Task: estimate the HISS result for Au<sub>3</sub>Ag<sub>4</sub> (100) (#12) (12.3 Å thick).
Answer: computed VBM–CBM gap 0.00 eV

Task: estimate the r2SCAN result for In<sub>2</sub>B<sub>2</sub>PAs<sub>3</sub> (010) (#8) (9.3 Å thick).
Answer: computed VBM–CBM gap 0.55 eV

Q: What does HISS+SOC give for Tl<sub>2</sub>HgGeTe<sub>4</sub> (100) (#121) (12.5 Å thick)?
A: The computed VBM–CBM gap is 1.04 eV.

Task: estimate the r2SCAN+SOC result for Sc<sub>2</sub>HfIr<sub>2</sub> (11-20) (#164) (4.5 Å thick).
Answer: computed VBM–CBM gap 0.00 eV

Task: estimate the HSE06 result for YRh<sub>4</sub>Ga<sub>2</sub>Al (10-10) (#166) (5.0 Å thick).
Answer: computed VBM–CBM gap 0.00 eV

Task: estimate the HSEsol result for a (100) film of SrScIn (about 7 Å thick (on the ordered crystal's own axes), with Mg for the outermost In).
Answer: computed VBM–CBM gap 0.00 eV

Task: estimate the PBEsol+D3(BJ) result for rhombohedral KO<sub>3</sub>I (11-20) (12.3 Å thick).
Answer: computed VBM–CBM gap 2.93 eV
Experiment gives bulk KO3I (P1) an optical gap of 4.02 eV (single crystal, 298 K, optical absorption edge).

Q: What does vdW-DF3-opt2 give for Ag<sub>2</sub>HgSI<sub>2</sub> (100) (#36) (20.3 Å thick)?
A: The computed VBM–CBM gap is 1.30 eV.

Q: What does HSE06 give for ordered Pb<sub>2</sub>CdSe<sub>2.5</sub>Te<sub>0.5</sub> (10-10) (#164) (11.0 Å thick)?
A: The computed VBM–CBM gap is 1.32 eV.

Task: estimate the HSE06 result for MgZr<sub>3</sub>Co<sub>2</sub> (110) (#123) (4.3 Å thick).
Answer: computed VBM–CBM gap 0.00 eV

Q: What does r2SCAN-L give for SrScCuSeTe<sub>2</sub> (#63)?
A: The computed VBM–CBM gap is 0.59 eV.

Task: estimate the HSE06 result for W<sub>4</sub>ReMo<sub>3</sub>Sn<sub>4</sub> (#38).
Answer: computed VBM–CBM gap 0.00 eV

Q: What does HSE06 give for FrGaS<sub>2</sub> (#15)?
A: The computed VBM–CBM gap is 4.02 eV.

Task: estimate the HISS result for ordered Rb<sub>0.5</sub>K<sub>1.5</sub>NaAs (#156).
Answer: computed VBM–CBM gap 0.94 eV

Task: estimate the PBE0@PBE result for ordered GaTe<sub>0.5</sub>Se<sub>0.5</sub> (#156).
Answer: computed VBM–CBM gap 1.68 eV
In the lab, GaTe0.5Se0.5 (alloy, monoclinic, C2/m) shows a band gap of 1.8 eV (nanostructure, photoluminescence).

Q: What does HSE06 give for ordered TiGe<sub>0.5</sub>Si<sub>1.5</sub> (110) (#25) (6.7 Å thick)?
A: The computed VBM–CBM gap is 0.00 eV.

Q: What does HSE06 give for CaYPt<sub>2</sub> (110) (#123) (12.2 Å thick)?
A: The computed VBM–CBM gap is 0.00 eV.

Q: What does r2SCAN give for a sheet of W2ReS4Se2 (Cm) (1 layer)?
A: The computed VBM–CBM gap is 0.00 eV.

Task: estimate the HSE06 result for Sc<sub>2</sub>Ga<sub>3</sub>AlN<sub>6</sub> (100) (#12) (4.5 Å thick).
Answer: computed VBM–CBM gap 0.93 eV

Q: What does rMS-RPBEl give for MgCd<sub>2</sub>Y<sub>3</sub>Au<sub>2</sub>Ag (#38)?
A: The computed VBM–CBM gap is 0.00 eV.

Task: estimate the HSE06 result for Zr<sub>2</sub>O (001) (#58) (9.6 Å thick).
Answer: computed VBM–CBM gap 0.00 eV

Task: estimate the evGW0@r2SCAN result for ordered Zn<sub>0.625</sub>Cd<sub>0.375</sub>Te (#1).
Answer: computed VBM–CBM gap 2.05 eV

Q: What does HSE06 give for CsGaBr<sub>4</sub> (100) (#62) (6.1 Å thick)?
A: The computed VBM–CBM gap is 5.21 eV.

Q: What does HSE06 give for Ag<sub>2</sub>HgGeSe<sub>2</sub>Te<sub>2</sub> (110) (#42) (15.3 Å thick)?
A: The computed VBM–CBM gap is 1.39 eV.

Q: What does HSE06 give for Ta<sub>2</sub>WAl (#123)?
A: The computed VBM–CBM gap is 0.00 eV.

Q: What does HSE03 give for Pd2Co8Ni (C2/m)?
A: The computed VBM–CBM gap is 0.00 eV.

Q: What does HISS give for Cr<sub>5</sub>Mn (110) (#12) (10.6 Å thick)?
A: The computed VBM–CBM gap is 0.00 eV.

Q: What does LDA give for RhCo (100) (#141) (5.4 Å thick)?
A: The computed VBM–CBM gap is 0.00 eV.

Q: What does HSE06+D3 give for a sheet of SnWMoS6 (Cm) (2 layers)?
A: The computed VBM–CBM gap is 1.05 eV.

Q: What does HSE06 give for the (11-20) surface of B4PAsSb2 (R3m) (3.5 Å film)?
A: The computed VBM–CBM gap is 1.99 eV.

Q: What does HSE06 give for Sc<sub>4</sub>Bi<sub>2</sub>O (100) (#139) (8.6 Å thick)?
A: The computed VBM–CBM gap is 0.00 eV.

Task: estimate the optB88-vdW result for PtPd3 (P-6m2).
Answer: computed VBM–CBM gap 0.00 eV